Computed values

HSE06 predicts that Zn replacing Ni in Sc3Ru2Ni (space group #123) (1 in 4) has a density of states within about 0.4 eV of the Fermi level of 0.367 states/eV per atom.

mBEEF gives HfFePtAl (space group #216) a magnetic moment of 0.25 μB/atom.

MACE-MPA-0 (machine-learned potential) gives Ba2AuO2I (space group #166) an elastic constant C44 of 9.86 GPa, a Poisson's ratio (Hill average) of 0.355, a longitudinal speed of sound in a polycrystal of 3.096 km/s, a transverse speed of sound in a polycrystal of 1.470 km/s and an elastic Debye temperature of 158.6 K.

HSE06 gives Ag2HgSI2 (space group Cmc21) a theoretical band gap of 2.37 eV.

r2SCAN gives Ti6Ni2N (space group #12) a lattice constant a of 10.18 Å, a lattice constant b of 3.006 Å, a lattice constant c of 8.245 Å, a density of 5.513 g/cm³, a mean distance to the nearest neighbour of 2.234 Å and a β of the conventional cell of 90.94 °.

M05-2X gives cubic strontium titanate (space group #221) a theoretical widest gap near the Fermi level of 6.722 eV and a theoretical gap between filled and empty levels of 6.722 eV. Experimentally, it has a band gap of 3.3 eV (perovskite).

LDA predicts that a neutral Ni-on-Mg antisite defect in MgRuNiGa (space group #216) (32-atom cell) has a density of states within about 0.4 eV of the Fermi level of 0.528 states/eV per atom.

r2SCAN gives a (101)-oriented Fe2Pt5Ni3 surface (space group #123) (10.6 Å film) a work function of 4.56 eV.

PET-OMat-S (machine-learned potential) predicts that a (010)-oriented Cs2LiSb surface (space group #63) (21.8 Å film) has a surface energy of 0.30 J/m2.

HISS gives MgLa2HfO6 (space group #148) a theoretical smallest direct gap of 7.235 eV and a hole mass (harmonic mean over directions) of 1.032 m_e.

PBEsol gives a (001)-oriented RhBi2 surface (space group #14) (12.3 Å film) a work function of 4.26 eV.

r2SCAN predicts that Zr substituting for Nb in Ba4CaNb3O12 (space group Im-3m) (1 in 6) has a lattice constant a of 8.362 Å, a mean distance from the doped site to its 6 nearest neighbours of 2.104 Å and a change in volume per atom of 1.115 %.

PET-MAD-S 1.6 (machine-learned potential) predicts that Hf2Zr3N5 (space group #139) has a volume of 12.0 Å³/atom.

PET-OMat-S (machine-learned potential) gives Rh4Ni (space group #87) (remark: without LO-TO splitting) a highest zone-center phonon of 220 cm-1.

HSE06 gives Cs substituting for Ba (site 1 of 2) in Ba2WO5 (space group Pnma) (1 in 8) a theoretical widest gap near the Fermi level of 3.163 eV, a theoretical gap between filled and empty levels of 0.729 eV, a net spin moment of the cell of 1 μB and a largest spin moment on one atom of 0.291 μB. When undoped Ba2WO5 (Pnma) is measured, the band gap is 3.9 eV (powder, UV-vis diffuse reflectance).

optB86b-vdW predicts that Rb3RhH6 (space group Fm-3m) (remark: doubtful: it includes the strain energy of another functional's geometry) has a formation energy of -0.34 eV/atom.